monoclinic tantalum iodide (TaI4) in C2/m
functional: perturbation theory (r2SCAN)
high-frequency dielectric constant used as input to AMSET: 6.8

monoclinic calcium cadmium oxide (Ca5CdO6) in C2/m
functional: DD-r2SCANH with spin-orbit coupling
calculated bandgap: 6.02 eV

In5P3S3 in Pmm2
functional: r²SCAN
G-modulus: 18 GPa
E-modulus: 47 GPa

K2VTe3O12 in R-3m
functional: r²SCAN
formation energy from the elements: -1.59 eV atom⁻¹

tetragonal BeAl2SiN4 in I-42m
functional: r2SCAN's harmonic phonons
fixed-lattice zero-point renormalisation (ZPR) of the bandgap using r2SCAN phonons: -395 meV
ΔE_g(300 K) at fixed lattice parameters with r2SCAN phonons: -432 meV

tetragonal La-Cu-Tl compound La2Cu2Tl in P4/mbm
functional: r2SCAN, with independent particles
optical constant k of the film at 248 nm: 2.25
thin-film refractive index (n) at λ = 248 nm: 1.30

rhombohedral yttrium oxide (Y3O) in R-3c
functional: r2SCAN+rVV10
formation energy from the elements: -1.55 eV atom⁻¹

Mg3V4(PO4)6 in P-1
functional: r2SCAN+U
site magnetic moment (max.): 1.51 μ_B
saturation magnetization: 0.00 T
energy gain of the FM state over the most stable alternative spin configuration: -10 meV per magnetic atom

triclinic CdSnGeAsP in P1
functional: Boltzmann equation in r2SCAN+rVV10
fraction of the phonon thermal conductivity carried by interband tunneling at room temperature (r2SCAN BTE): 2.00 %
mean fractional phonon linewidth ⟨Γ/ω⟩ at room temperature from vdW-corrected r²SCAN: 1.8 %

tetragonal Al2GeO5 in I4_1/amd
functional: HSE06
calculated bandgap: 5.78 eV

kagome Fe3Sn2 in R-3m
functional: r²SCAN
site magnetic moment (max.): 2.64 μ_B
saturation magnetization: 1.04 T
unsigned degree of spin polarisation at E_F: 23 %
energy gain of the FM state over the most stable alternative spin configuration: 10 meV per magnetic atom
expt.: ordered moment 2.1 μB (single crystal, for Fe, 5 K, saturation magnetization per Fe), net moment 1.18 μB/atom (roughly, at 5 K)

cubic Y-Mg-Ir compound Y4MgIr in F-43m, (110) face
functional: r²SCAN
work function: 3.26 eV